Simulation summary

Task: estimate the HSE06@PBE result for GaBNAs (P-6m2) (+1% uniaxial deformation along [11-20]).
Answer: calculated minimum direct band gap 1.232 eV

Task: estimate the HSEsol result for CdS (P63mc) (on the lattice of CdSe).
Answer: calculated bandgap energy 1.64 eV
Experimentally, unstrained CdS (greenockite, P63mc) has a band gap of 2.4 eV.

Task: estimate the r²SCAN result for zinc-blende HgSe (F-43m).
Answer: bulk modulus 50 GPa
In the lab, HgSe (F-43m) shows a bulk modulus of 51.7 GPa (zincblende).

Q: What does r2SCAN0 give for the aluminum tantalum oxide AlTaO₄ (Cmmm)?
A: The calculated bandgap energy is 4.51 eV.

Task: estimate the r²SCAN result for the cesium sodium copper selenide CsNa₂CuSe₂ (P4mm).
Answer: volume per atom 31.5 Å³/atom

Task: estimate the PBE result for the lanthanum iron aluminum oxide La₃FeAl₂O₉ (P4/mmm) (remark: doubtful: the k-mesh, or the interpolation on it, may be too coarse).
Answer: magnetic moment 0.17 μB per atom

Task: estimate the PBEsol result for FeB-type MnB (Pnma) (+3% equibiaxial strain in (001)).
Answer: electronic density of states near the Fermi level (within about 0.2 eV) 0.539 states/eV per atom, spin polarization P close to the Fermi level 26.53 %, maximum site-projected spin moment 1.898 μB and mean in-plane normal stress in the tension-positive convention 15.74 GPa

Q: What does revPBE give for SrZrFe₄ intermetallic (F-43m) (under 8 GPa pressure)?
A: The magnetic moment is 1.04 μB per atom.

Q: What does revPBE+D3(BJ) give for the indium gallium aluminum antimonide InGa₃Al₂Sb₆ (P3m1)?
A: The heat of formation is -0.02 eV/atom.

Q: What does PBE+D3(BJ) give for the lithium bismuth oxide LiBiO₃ (R-3c)?
A: The volume per atom is 12.3 Å³/atom.

Q: What does PBE give for cubic ZrN?
A: The volume per atom is 12.1 Å³/atom.
Measurements on it find a volume of 11.99 Å³/atom (diffraction).

Q: What does PET-OMat-S (machine-learned potential) give for La₃ScAg₄ intermetallic (Im-3m)?
A: The bulk modulus is 54 GPa.

Q: What does r²SCAN give for a two-dimensional structure of SnSO₄?
A: The ionization potential is 8.30 eV.

Task: estimate the LDA result for Y2Ga3N5 (R-3m).
Answer: calculated bandgap energy 1.19 eV

Q: What does PBE give for MgCdGe₂O₄ (P4mm) (remark: doubtful: it includes the strain energy of another functional's geometry)?
A: The heat of formation is -1.23 eV/atom.

Q: What does LDA+U give for Mg2CrMoO8 (Amm2)?
A: The calculated minimum direct band gap is 2.793 eV.